DFT results

Q: What does PET-OMAD-S (machine-learned potential) give for InGa5BSb7 (space group R3m) (remark: without LO-TO splitting)?
A: The top zone-centre optical mode is 528 1/cm.

Q: What does DFT-PBEsol give for K2CAs2 (space group C2/m) (remark: without LO-TO splitting)?
A: The top zone-centre optical mode is 1104 1/cm.

Task: estimate the DFT-PBEsol result for ULa2O6 (space group P-3m1) (remark: without LO-TO splitting).
Answer: top zone-centre optical mode 665 1/cm

Task: estimate the SevenNet-0+D3(BJ) (machine-learned potential) result for La2ScAlO6 (space group C2/m) (remark: without LO-TO splitting).
Answer: top zone-centre optical mode 709 1/cm

Q: What does hybrid DFT (HSE06) give for V3Ga3Al2 (space group Pmmm) (remark: without LO-TO splitting)?
A: The top zone-centre optical mode is 352 1/cm.

Task: estimate the MACE-MPA-0 (machine-learned potential) result for Hf4AlCN4 (space group I4mm) (remark: without LO-TO splitting).
Answer: top zone-centre optical mode 574 1/cm

Task: estimate the SevenNet-0 (machine-learned potential) result for TaRuNi4 (space group F-43m) (remark: without LO-TO splitting).
Answer: top zone-centre optical mode 416 1/cm

Task: estimate the PET-OMAD-S (machine-learned potential) result for Cs2GeI4 (space group I4/mmm) (remark: without LO-TO splitting).
Answer: top zone-centre optical mode 89 1/cm

Q: What does MACE-MPA-0 (machine-learned potential) give for ZrRuCuAl (space group F-43m) (remark: without LO-TO splitting)?
A: The top zone-centre optical mode is 254 1/cm.

Task: estimate the EAM (force field) result for Mo4Ag3 (space group Fmmm) (remark: doubtful: it relaxed to a cell whose proportions differ from the given one's by over 8%; without LO-TO splitting).
Answer: top zone-centre optical mode 248 1/cm

Task: estimate the PET-OMAD-S (machine-learned potential) result for Y3Rh2AuIn3 (space group P-62m) (remark: without LO-TO splitting).
Answer: top zone-centre optical mode 175 1/cm

Q: What does PET-OMat-S (machine-learned potential) give for LaCoAlGa (space group Cmc21) (remark: without LO-TO splitting)?
A: The top zone-centre optical mode is 282 1/cm.

Q: What does hybrid DFT (HSE06) give for ordered LaNi2Ga0.5Al1.5 (space group P-4m2) (remark: without LO-TO splitting)?
A: The top zone-centre optical mode is 312 1/cm.

Task: estimate the PET-OMAD-S (machine-learned potential) result for YGaN2 (space group P3m1) (remark: without LO-TO splitting).
Answer: top zone-centre optical mode 670 1/cm

Q: What does PET-MAD-S 1.6 (machine-learned potential) give for GeSb3 (space group R-3m) (remark: without LO-TO splitting)?
A: The top zone-centre optical mode is 172 1/cm.

Task: estimate the MACE-MPA-0 (machine-learned potential) result for SbAlPAs (space group Pmm2) (remark: without LO-TO splitting).
Answer: top zone-centre optical mode 372 1/cm

Q: What does SevenNet-l3i5 (machine-learned potential) give for Nb3CuFe2 (space group P4/mmm) (remark: doubtful: it relaxed to a cell whose proportions differ from the given one's by over 8%; without LO-TO splitting)?
A: The top zone-centre optical mode is 177 1/cm.

Task: estimate the DFT-PBEsol result for SrSnS2 (space group R-3m) (remark: without LO-TO splitting).
Answer: top zone-centre optical mode 240 1/cm

Q: What does PET-MAD-S 1.6 (machine-learned potential) give for Rb2CaF2I2 (space group I4/mmm) (remark: without LO-TO splitting)?
A: The top zone-centre optical mode is 239 1/cm.

Task: estimate the DFT (LDA) result for CsSrH3 (space group Pm-3m) (+2% uniaxial strain along [001]) (remark: without LO-TO splitting).
Answer: top zone-centre optical mode 1141 1/cm

Task: estimate the MACE-MPA-0 (machine-learned potential) result for Ti2ZnGa3 (space group Cmmm) (remark: without LO-TO splitting).
Answer: top zone-centre optical mode 228 1/cm

Q: What does PET-OMat-S (machine-learned potential) give for Ir4Au5 (space group I4/mmm) (remark: without LO-TO splitting)?
A: The top zone-centre optical mode is 161 1/cm.

Task: estimate the DFT-PBEsol result for BePb3Te3S (space group R3m) (remark: without LO-TO splitting).
Answer: top zone-centre optical mode 574 1/cm

Task: estimate the hybrid DFT (HSE06) result for LaAg6Si2 (space group P4/mmm) (remark: without LO-TO splitting).
Answer: top zone-centre optical mode 406 1/cm

Task: estimate the MACE-MPA-0 (machine-learned potential) result for CdZrO3 (space group Pnma) (remark: without LO-TO splitting).
Answer: top zone-centre optical mode 706 1/cm

Q: What does DFT-PBEsol give for Ru3Cu2 (space group R-3m) (remark: without LO-TO splitting)?
A: The top zone-centre optical mode is 271 1/cm.

Q: What does rev-vdW-DF2 give for Cl (space group Cmce) (at 1.5 GPa) (remark: without LO-TO splitting)?
A: The top zone-centre optical mode is 446 1/cm.
In experiments on Cl (Cmce) at ambient pressure, the highest zone-centre phonon is 539 cm⁻¹ (Raman spectroscopy).

Q: What does PET-OMat-S (machine-learned potential) give for VSnGe (space group P3112) (remark: without LO-TO splitting)?
A: The top zone-centre optical mode is 246 1/cm.

Q: What does DFT-PBEsol give for HfPdMnGa (space group F-43m) (remark: without LO-TO splitting)?
A: The top zone-centre optical mode is 212 1/cm.

Q: What does PET-OMAD-S (machine-learned potential) give for ZrPdSn (space group Pnma) (remark: without LO-TO splitting)?
A: The top zone-centre optical mode is 232 1/cm.

Task: estimate the SevenNet-0 (machine-learned potential) result for VMn2Ge (space group P4/mmm) (remark: doubtful: it relaxed to a cell whose proportions differ from the given one's by over 8%; without LO-TO splitting).
Answer: top zone-centre optical mode 213 1/cm

Task: estimate the SevenNet-0 (machine-learned potential) result for KBaGeO3F (space group P-6m2) (remark: without LO-TO splitting).
Answer: top zone-centre optical mode 768 1/cm